Calculated properties

monoclinic ordered Sc₀.₅Al₀.₅N (space group Cm, No. 8), keeping the InAlN₂ lattice; PBEsol; avg. NN distance rNN 1.975 angstrom; average of the 4 shortest interatomic distances from the Sc site 2.093 angstrom
tetragonal Sc₄Sb₂O (space group I4/mmm, No. 139); PBE; heat of formation -1.4 eV/atom
Mn3Sn (space group P63/mmc), spins ferromagnetic; PBEsol; unit-cell parameter a 5.368 angstrom; c 4.246 angstrom; mass per unit volume 8.886 g/cm3; avg. NN distance rNN 2.495 angstrom
orthorhombic SiO₂ (space group C222₁, No. 20); LDA; static dielectric constant ε0 4 [experimental value: SiO2 (phase not stated): static permittivity 3.9]
tetragonal WPdSi (space group I4mm, No. 107); PBE; mass per unit volume 12.16 g/cm3; avg. NN distance rNN 2.566 angstrom; unit-cell parameter a 2.932 angstrom; c 10.11 angstrom; average of the 10 shortest interatomic distances from the Pd site 2.757 angstrom
delafossite AgAlO₂ (space group R-3m, No. 166), -3.6% axial strain along [0001] at fixed cross-section; PBEsol; avg. NN distance rNN 1.930 angstrom; min. Al–1NN distance 1.900 angstrom; longest Al–X distance (X = first-shell neighbor) 1.900 angstrom
monoclinic MnTa₂O₇ (space group Cm, No. 8); PBE+U; cell volume per atom 13 Å3/atom
CuAu-I ordered In₀.₅Ga₀.₅As (space group P-4m2, No. 115), +3% axial strain along [110] at fixed cross-section; PBEsol; avg. NN distance rNN 2.538 angstrom; min. Ga–1NN distance 2.506 angstrom; longest Ga–X distance (X = first-shell neighbor) 2.506 angstrom
rhombohedral ordered Ga₀.₂Al₀.₈Sb (space group R3m, No. 160), +1.5% (0001) biaxial strain, out-of-plane dimension fixed; LDA; computed bandgap 0.5 eV [experimental value: Ga0.2Al0.8Sb (alloy, F-43m): band gap 1.49 eV (300 K, cast ingot, p-type 8.6e17 to 2.8e18 cm-3, optical)]
cubic V₂C (space group Fd-3m, No. 227); GFN1-xTB (tight binding); cell volume per atom 11 Å3/atom [experimental value: V2C (Pbcn): volume 10.99 Å³/atom (diffraction)]
Ga3PAs2 (space group P3m1), +3.38% shear strain between [1-100] and [0001]; GW (G₀W₀@PBE); computed Eg^dir 1.525 eV
rhombohedral In₅B₂Sb₇ (space group R3m, No. 160); MACE-MPA-0 (machine-learned potential); K0 47 GPa
kesterite Ag₂ZnSiSe₄, under uniaxial strain of -1% in the [100] direction; PBE; elastic strain energy 0.274 meV per atom; uniaxial stress σ (positive in tension) -0.341 GPa
tetragonal LaYAu₂Bi₄ (space group P4mm, No. 99); PBE; average DOS within approximately ±0.2 eV of the Fermi level 0.437 states/eV per atom
HfZr2Ni3Al3 (space group Amm2), +4.5% biaxial strain in the (001) plane; PBEsol; computed bandgap 0.0 eV
Zn2SnSiO6 (space group R3), -1.2% biaxial strain in the (0001) plane; PBEsol; unit-cell parameter a 5.017 angstrom; c 13.81 angstrom; mass per unit volume 6.182 g/cm3; avg. NN distance rNN 1.867 angstrom; min. Zn–1NN distance 1.975 angstrom; longest Zn–X distance (X = first-shell neighbor) 2.243 angstrom
Zn2STe (space group P-4m2), -3% biaxial strain in the (001) plane; PBEsol; computed Eg^dir 0.793 eV
ordered Ge₀.₅Sn₀.₅SSe, atomically thin sheet, strained -1.2% along both in-plane axes; PBE+D3(BJ); E_vac − E_CBM 5.5 eV
trigonal ordered Mg₀.₅Cd₀.₅CoO₂ (space group P3m1, No. 156); PET-OMat-S (machine-learned potential) (remark: not the ground state); K0 108 GPa
rhombohedral RuCo₃ (space group R-3m, No. 166), -1% (0001) biaxial strain; PBE; average DOS within approximately ±0.2 eV of the Fermi level 1.325 states/eV per atom; average vF 3.081 10⁵ m/s; spin polarisation in the vicinity of the Fermi level -34.30 %; largest local spin magnetic moment μ_spin 1.676 Bohr magnetons
lonsdaleite Ge, +3% axial strain along [11-20] at fixed cross-section; PBE; lowest optical-branch frequency at the BZ center (negative for an imaginary mode) 53.76 1/cm
monoclinic PdNi₃Ge₂Si₂ (space group Pm, No. 6); PET-OMat-S (machine-learned potential); lowest optical-branch frequency at the BZ center (negative for an imaginary mode) 109.3 1/cm
In4NPAs2 (space group R3m); PBEsol; cell volume per atom 24 Å3/atom
orthorhombic ordered Al₀.₇₅Ga₀.₂₅Sb₀.₅As₀.₅ (space group Fmm2, No. 42); PBEsol; computed bandgap 0.4 eV